Calculated properties

According to HSE12s, NaScTe2 (space group P63/mmc) has a volume of 29.3 Å³ per atom. At the SevenNet-l3i5 (machine-learned potential) level, Pt$_{2}$Ag$_{3}$Ti$_{3}$ (space group R$\bar{3}$m, rhombohedral) shows a volume of 16.7 Å³ per atom. According to r²SCAN, Y2C electride (space group R-3m) (+1.5% biaxial strain in the (10-10) plane) has a volume of 23.7 Å³ per atom. Experimentally, unstrained Y2C (R-3m) has a volume of 22.71 Å³/atom (diffraction). According to PBEsol, ZrBa$_{2}$STe$_{2}$Se (space group Immm, orthorhombic) has a volume of 31.6 Å³ per atom. At the MACE-MPA-0 (machine-learned potential) level, Cu$_{16}$AuAg$_{3}$Hf$_{4}$ (space group P$\bar{4}$3m, cubic) (at a pressure of 1.5 GPa) shows a volume of 13.9 Å³ per atom. At the r²SCAN level, ordered LaPtSi$_{0.5}$Ge$_{1.5}$ (space group Amm2, orthorhombic) (ε_[001] = +3%, uniaxial) shows a volume of 21.0 Å³ per atom. At the r²SCAN level, SiTe$_{2}$ (silicon ditelluride) (space group Pa$\bar{3}$, cubic) (ε_[111] = +0.8%, uniaxial) shows a volume of 26.2 Å³ per atom. According to r²SCAN, LiK$_{2}$As (space group Cmcm, orthorhombic) has a volume of 30.3 Å³ per atom. According to MACE-MPA-0 (machine-learned potential), Ti$_{3}$Zr$_{3}$N (space group P1, triclinic) (at a pressure of 1.5 GPa) has a volume of 17.9 Å³ per atom. According to BEEF-vdW, V$_{3}$SeS (space group Cmcm, orthorhombic) has a volume of 16.5 Å³ per atom. At the LDA level, rock-salt InP (space group Fm-3m) shows a volume of 20.0 Å³ per atom. Measurements on InP (F-43m) find a volume of 25.27 Å³/atom (diffraction). According to r²SCAN, Sc$_{4}$P$_{3}$Bi (space group Pm$\bar{3}$m, cubic) has a volume of 21.0 Å³ per atom. At the PBEsol level, CoAl2Si2 (space group C2/m) shows a volume of 14.0 Å³ per atom. According to r²SCAN+SOC, Ga$_{2}$Ru$_{3}$Nb$_{3}$ (space group R3m, rhombohedral) has a volume of 15.3 Å³ per atom. At the MACE-MPA-0 (machine-learned potential) level, In$_{3}$B$_{2}$P$_{5}$ (space group R$\bar{3}$m, rhombohedral) (remark: doubtful: it relaxed to a cell whose proportions differ from the given one's by over 8%) shows a volume of 21.2 Å³ per atom. At the PBEsol level, Ba2Si3O8 (space group P21) (+1.5% biaxial strain in the (001) plane) shows a volume of 15.8 Å³ per atom. As measured, unstrained Ba2Si3O8 (P21) has a volume of 15.67 Å³/atom (diffraction). According to MACE-MPA-0 (machine-learned potential), SrCaHf2O6 (space group P4/mmm) has a volume of 14.0 Å³ per atom. According to r²SCAN, TiSnPb$_{2}$O$_{6}$ (space group Fm$\bar{3}$m, cubic) (+0.75% (001) biaxial strain) has a volume of 13.0 Å³ per atom. According to r²SCAN, niobium gallium carbide MAX phase (space group P6$_{3}$/mmc, hexagonal) (ε_[11$\bar{2}$0] = +1.6%, uniaxial) has a volume of 14.5 Å³ per atom. At the SevenNet-0+D3(BJ) (machine-learned potential) level, K2CdCl4 (space group C2/m) shows a volume of 27.1 Å³ per atom. At the PBEsol level, ordered In$_{0.25}$Ga$_{0.75}$Sb$_{0.5}$As$_{0.5}$ (space group P3m1, trigonal) (ε_[1$\bar{1}$00] = +1.2%, uniaxial) shows a volume of 27.2 Å³ per atom. At the MACE-MPA-0 (machine-learned potential) level, ordered MnSn$_{0.5}$Ge$_{0.5}$ (space group I4mm, tetragonal) (+3% (001) biaxial strain) shows a volume of 17.2 Å³ per atom. According to PBEsol, In$_{4}$CuSb$_{4}$S (space group R3m, rhombohedral) has a volume of 30.8 Å³ per atom. According to SevenNet-l3i5 (machine-learned potential), RhScGe (space group P$\bar{6}$2m, hexagonal) (ε_[11$\bar{2}$0] = -1.6%, uniaxial) has a volume of 16.7 Å³ per atom. At the PBEsol level, ordered BaMg$_{0.5}$Zn$_{0.5}$As$_{2}$ (space group I$\bar{4}$m2, tetragonal) shows a volume of 24.9 Å³ per atom. At the OFR2 level, CuMgRbTe$_{2}$ (space group I$\bar{4}$m2, tetragonal) shows a volume of 28.9 Å³ per atom. At the PBEsol level, Cr$_{2}$PbSrO$_{8}$ (space group I$\bar{4}$m2, tetragonal) shows a volume of 15.4 Å³ per atom. According to HSE06+D3(BJ), FeF$_{4}$ (iron tetrafluoride) (space group I$\bar{4}$2m, tetragonal) has a volume of 14.1 Å³ per atom. At the HSE06 level, AlB$_{3}$As$_{4}$ (space group R3m, rhombohedral) shows a volume of 15.7 Å³ per atom. At the r²SCAN level, Ru$_{2}$MnMg (space group R$\bar{3}$m, rhombohedral) (+1.5% (0001) biaxial strain) shows a volume of 14.1 Å³ per atom. At the rev-vdW-DF2 level, GeSSe (space group P6$_{3}$mc, hexagonal) shows a volume of 21.1 Å³ per atom. At the rev-vdW-DF2 level, VNbI$_{6}$ (space group P$\bar{3}$1m, trigonal) (ε_[11$\bar{2}$0] = +1.5%, uniaxial) shows a volume of 35.0 Å³ per atom.